Simulation summary

Ir3Si (space group I4/mcm) | PBEsol | volume 13.6 A^3/atom
AgTe5 (space group Cmcm) | r2SCAN+D4 | volume 29.5 A^3/atom
BaF2O5TeW (space group P21/c) | r2SCAN | volume 15.3 A^3/atom [expt.: volume 15.17 Å³/atom (293 K, diffraction)]
AlInO4Zn (space group Imma) | r2SCAN | volume 11.1 A^3/atom
AsInSe (space group Pm) | r2SCAN+rVV10 | volume 30.4 A^3/atom
ClSeZr (space group Pmmn) | r2SCAN+rVV10 | volume 24.0 A^3/atom
CsGaS3 (space group P21/c) | r2SCAN+rVV10 | volume 28.3 A^3/atom
Mn2Zn5 (space group C2/c) | r2SCAN | volume 14.1 A^3/atom